DFT results

| crystal | space group | case | functional | remark | result | lab value |
|---|---|---|---|---|---|---|
| Zn3BeSe2STe | Cm | - | SCAN | doubtful: it includes the strain energy of another functional's geometry | energy of formation -0.73 eV per atom | - |
| Nb2Se | P4/nmm | - | r²SCAN+D3(BJ) | - | volume 18.7 Å³ per atom | Nb2Se (C2/m): volume = 18.51 Å³/atom (diffraction) |
| AlInNSb | P3m1 | - | PET-OMat-S (machine-learned potential) | - | volume 22.2 Å³ per atom | - |
| AuPdPt4 | P2/m | - | HSE06 | - | density of states within about 0.4 eV of the Fermi level 0.851 states/eV per atom; highest zone-centre vibration of the computed cell 204.9 cm⁻¹ | - |
| GaBa2Te4 | P21/m | - | PET-OMat-S (machine-learned potential) | - | bulk modulus 24 GPa | - |
| Ag2SrTe2 | P-3m1 | - | vdW-DF3-opt2 | - | lowest optical phonon at the zone centre (negative if imaginary) 33.46 cm⁻¹ | - |
| La3SbBiAs | C2/c | 1.5 GPa | PBEsol | without LO-TO splitting | top optical phonon 154 cm⁻¹ | - |
| InAl4Sb5 | I-4m2 | -2.4% biaxial strain in the (001) plane | HSE06 | - | theoretical smallest direct gap 1.765 eV | - |
| Hg2Ge2P3As | C2 | - | r²SCAN | without LO-TO splitting | top optical phonon 371 cm⁻¹ | - |
| Be3ZnSe4 | P-43m | at 2.5 GPa | optB88-vdW | - | lowest optical phonon at the zone centre (negative if imaginary) 102.3 cm⁻¹ | - |
| CdHg2ZnTe4 | R3m | - | r²SCAN | - | lattice constant a 4.564 Å; lattice constant c 44.80 Å; density 6.716 g/cm³; mean distance to the nearest neighbour 2.768 Å | - |
| ScYS2 | Cm | - | r²SCAN | - | lattice constant a 6.456 Å; lattice constant b 3.726 Å; lattice constant c 6.877 Å; density 4.185 g/cm³; mean distance to the nearest neighbour 2.631 Å; mean distance from S to its 6 nearest neighbours 2.705 Å | - |
| GaAlN2 | P4/nmm | - | PET-OMat-S (machine-learned potential) | - | volume 9.1 Å³ per atom | - |
| Sr4SeTeS2 | Cmmm | - | PET-OMat-S (machine-learned potential) | - | volume 31.3 Å³ per atom | - |
| Co5AlTa2 | C222 | under uniaxial strain of +2.4% in the [100] direction | optB86b-vdW | - | net moment 0.24 μB per atom | - |
| A15 AuV3 | - | - | HSE06 | without LO-TO splitting | top optical phonon 278 cm⁻¹ | - |
| Au2AsPO8 | C2 | - | r²SCAN | - | lattice constant c 7.822 Å; density 5.898 g/cm³; β of the conventional cell 96.87 ° | - |
| Ga3Al2N4P | Cm | -1% biaxial strain in the (010) plane | HSE06 | - | theoretical smallest direct gap 1.659 eV; energy relative to the unstrained cell 2.898 meV/atom; mean in-plane stress, positive in tension -3.781 GPa | - |
| Pt6CdAg3 | Pm | +2.25% biaxial strain in the (010) plane | r²SCAN | - | theoretical band gap 0.00 eV | - |
| Al3P2Sb | I-4m2 | -1% biaxial strain in the (001) plane | HSEsol | - | theoretical band gap 1.40 eV | - |
| Mg3BN3 | P63/m | - | r²SCAN | without LO-TO splitting | top optical phonon 1004 cm⁻¹ | - |
| HfSe | P-6m2 | - | PBEsol | - | elastic constant C33 256.7 GPa; elastic constant C44 140.3 GPa; Poisson's ratio (Hill average) 0.251; longitudinal speed of sound in a polycrystal 4.737 km/s; transverse speed of sound in a polycrystal 2.733 km/s; elastic Debye temperature 340.1 K | - |
| HgPtTaLi | F-43m | at the lattice parameters of LiTaPtZn | LDA | - | theoretical smallest direct gap 1.301 eV | - |
| Ga2In3As4Sb | R3m | - | optPBE-vdW | - | shear modulus (Hill average) 25.36 GPa; Young's modulus (Hill average) 64.30 GPa; elastic constant C11 83.30 GPa; elastic constant C12 27.82 GPa; elastic constant C13 24.82 GPa; elastic constant C33 94.38 GPa | - |